Calculated properties

BLYP run on cubic Zr3Al (No. 221) finished: bulk modulus K = 92 GPa
r2SCANh, Reuss's bound, as under hydrostatic pressure run on titanite-type CaSi2O5 (No. 15) finished: bulk modulus K = 179 GPa [measured: bulk modulus = 178.2 GPa (titanite A2/a, isothermal, A2/a phase stable above about 0.2 GPa, K' fixed at 4, high-pressure X-ray diffraction)]
revPBE run on cubic CsPbCl3 (Pm-3m) finished: bulk modulus K = 19 GPa [measured: bulk modulus = 20.5 GPa (cubic perovskite, single crystal, 323 K, adiabatic, Hill average from single-crystal elastic constants, ultrasonic pulse)]
LAK, Reuss's bound, as under hydrostatic pressure run on rhombohedral Bi (R-3m) finished: bulk modulus K = 17 GPa [measured: bulk modulus = 31.5 GPa (298 K, isothermal)]
OFR2 run on hcp Tm (P63/mmc) finished: bulk modulus K = 48 GPa [measured: bulk modulus = 44.5 GPa (hexagonal)]
RPBE run on O'3-NaNiO2 (C2/m) finished: bulk modulus K = 91 GPa [measured: bulk modulus = 119.6 GPa (monoclinic Jahn-Teller distorted layered, 290 K, high-pressure neutron powder diffraction)]
PET-MAD, Reuss's bound at 300 K, on a structure that the potential relaxed and DFT didn't run on γ-CuI (F-43m) finished: bulk modulus K = 43 GPa [measured: bulk modulus = 36.6 GPa (powder, high-pressure neutron diffraction)]
PET-MAD, Reuss's bound at 300 K, on a structure that the potential relaxed and DFT didn't run on fcc Ca finished: bulk modulus K = 17 GPa [measured: bulk modulus = 18.4 GPa (fcc)]
r2SCAN+U run on cubic Cs2KMnF6 (No. 225) finished: bulk modulus K = 39 GPa
r2SCAN+D3 run on γ-Ni31Si12 finished: bulk modulus K = 233 GPa
r2SCAN run on filled skutterudite CeFe4P12 (Im-3) finished: bulk modulus K = 172 GPa [measured: bulk modulus = 162 GPa (filled skutterudite, high-pressure X-ray diffraction)]
rVV10, Reuss's bound, as under hydrostatic pressure run on rhombohedral K2Ca(CO3)2 (No. 166) finished: bulk modulus K = 50 GPa [measured: bulk modulus = 48.8 GPa (single crystal, 298 K, single-crystal synchrotron XRD in helium to 6 GPa)]
r2SCAN0, Reuss's bound, as under hydrostatic pressure run on stibnite-type Bi2S3 finished: bulk modulus K = 24 GPa [measured: bulk modulus = 36.6 GPa (pressure-volume equation of state)]
OFR2, Reuss's bound, as under hydrostatic pressure run on 2H-MoSe2 finished: bulk modulus K = 25 GPa [measured: bulk modulus = 45.7 GPa]
RPA run on smithsonite (ZnCO3), geometry: r2SCAN (remark: Reuss's bound; only a stand-in for this quantity) finished: bulk modulus K = 129 GPa [measured: bulk modulus = 124 GPa (compression equation of state)]
revTPSS run on YAP (YAlO3) finished: bulk modulus K = 199 GPa [measured: bulk modulus = 192 GPa]
HSE06+D3 run on brownmillerite-type Sr2Co2O5 (No. 46) finished: bulk modulus K = 123 GPa
SCAN, Reuss's bound, as under hydrostatic pressure run on orthorhombic PbAlO(BO3) (No. 62) finished: bulk modulus K = 85 GPa
PBE0 run on hexagonal NiS finished: bulk modulus K = 109 GPa [measured: bulk modulus = 156 GPa (NiAs type, diamond-anvil powder XRD)]
PBEsol run on zinc-blende HgSe finished: bulk modulus K = 52 GPa [measured: bulk modulus = 51.7 GPa (zincblende)]
PBE+D3 run on cubic CrN finished: bulk modulus K = 264 GPa [measured: bulk modulus = 257 GPa (powder, 300 K, synchrotron X-ray diffraction in a large-volume press)]
r2SCANh run on PrAlO3 (R-3c) finished: bulk modulus K = 210 GPa
vdW-DF3-opt2 run on Na2Mg(CO3)2 (R-3) finished: bulk modulus K = 74 GPa [measured: bulk modulus = 68.6 GPa (single crystal, synchrotron single-crystal XRD in a diamond-anvil cell)]
optB86b-vdW, Reuss's bound, as under hydrostatic pressure run on CuMnO2 (C2/m) finished: bulk modulus K = 99 GPa [measured: bulk modulus = 116 GPa (monoclinic distorted delafossite, powder, synchrotron XRD in diamond anvil cell)]